- YTaC$_{2}$ (R$\bar{3}$m), (11$\bar{2}$0) slab, 6.5 Å film: r2SCAN calculated band-gap energy 0.00 eV
- InAl$_{3}$N$_{4}$ (Cm), (010) slab, 6.4 Å film: LDA electron affinity (EA) 4.09 eV
- GeCrTe$_{3}$, free-standing 2D crystal: PBE+U electron affinity (EA) 4.44 eV
- MgCdZn$_{2}$O$_{4}$ (P3m1), neutral vacancy on the oxygen sublattice (next to 4 Zn), 32-atom cell, from the pure elements: PBEsol E$_{form}$ 3.98 eV
- Al$_{4}$BSbAs$_{4}$ (Imm2): PBEsol ⟨d$_{NN}$⟩ for As 2.273 angstrom
- Ga$_{5}$AlN$_{3}$As$_{3}$ (Pm): PET-MAD-S 1.6 (machine-learned potential) shear modulus (VRH average) 56.73 GPa, polycrystalline Young's modulus (Hill) 144.5 GPa, highest Gamma-point phonon wavenumber of the calculated cell 538.3 cm-1, VRH Poisson's ratio 0.274, Vickers hardness predicted by an empirical model 8.565 GPa, speed of sound (longitudinal, polycrystalline) 5.786 km s⁻¹
- InAsSb$_{2}$Se$_{2}$Te$_{4}$ (Imm2): PBE (remark: doubtful: it includes the strain energy of another functional's geometry) heat of formation 0.01 eV/atom
- 4H-germanium, (0001) slab, 20.0 Å film, hydrogen-capped: HSEsol calculated band-gap energy 0.59 eV
- HfTiVN$_{3}$ (P3m1), neutral vacancy on the vanadium sublattice, 24-atom cell, from the pure elements: PBEsol E$_{form}$ 1.95 eV
- RbKS$_{3}$ (Cmc2$_{1}$), (100) slab, 14.7 Å film: SCAN (remark: doubtful: it includes the strain energy of another functional's geometry) surface energy σ 0.31 J m⁻²
- Cd6Te5Se (P31m), (10-10) surface, 6.9 Å film: PBE electron affinity (EA) 3.87 eV
- PbSi2C3 (Imm2): PBE heat of formation 0.38 eV/atom
- InGaPAs (P1), neutral As-on-In antisite (next to 3 As and 1 P), 24-atom cell, from the pure elements: PET-OMat-S (machine-learned potential) E$_{form}$ 1.44 eV
- TaNb$_{2}$Ru$_{9}$ (P$\bar{3}$m1), (0001) slab, 13.3 Å film: PBEsol mean NN distance 2.641 angstrom, z$_{max}$ − z$_{min}$ of the slab's atomic positions 10.99 angstrom, min. internuclear distance 2.593 angstrom
- Zn$_{3}$Cd (Imm2): PBEsol density 7.942 g/cc, mean NN distance 2.715 angstrom, unit-cell edge length a 2.723 angstrom, cell length b 10.06 angstrom, unit-cell edge length c 4.709 angstrom, mean separation ⟨d⟩ between zinc and its 12 closest neighbors 2.841 angstrom
- AgInSTe (R3m), (11-20) surface, 4.0 Å film: PBE valence band maximum below the vacuum level 5.79 eV
- HfPtS$_{4}$ (P2/m), free-standing 2D crystal, 3 layers: PBE+D3(BJ) (remark: doubtful: the cells may differ in a second way, such as a distortion that only some of them made, so their differences needn't come from the stated change) cleaving energy 0.35 J m⁻²
- ZrTiO4 (Cm): r2SCAN calculated widest band gap in the vicinity of the Fermi level 3.061 eV, calculated energy of the lowest unoccupied state relative to the highest occupied state 3.061 eV; vs lab value: ZrTiO4 (alloy, Pbcn): band gap = 3.65 eV (diffuse reflectance at room temperature)
- In$_{4}$Al$_{2}$As$_{5}$Sb (Cm), neutral vacancy on the arsenic sublattice (site 4 of 5), 36-atom cell: r2SCAN (remark: doubtful) total spin magnetic moment of the cell 0.492 μ_B, largest atomic spin magnetic moment 0.055 μ_B
- moganite (SiO2) (C2/c), (001) surface, 13.7 Å film: PBEsol surface energy σ 2.20 J m⁻²; vs lab value: SiO2 (phase not stated): mean surface energy = 0.3 J/m²
- Cu2GaInO4 (P-3m1), (11-20) surface, 7.8 Å film: PBEsol electron affinity (EA) 4.35 eV
- CrPCl (P3m1), free-standing 2D crystal, 4 layers: LDA (remark: doubtful) E$_{vac}$ − E$_{F}$ 6.29 eV
- ZrTa$_{4}$C$_{5}$ (C2/m), (100) slab, 13.7 Å film: PET-MAD-S 1.6 (machine-learned potential) surface energy σ 3.63 J m⁻²
- Sc$_{2}$AlN$_{3}$ (I4/mmm), (001) slab, 13.1 Å film: r2SCAN calculated band-gap energy 0.54 eV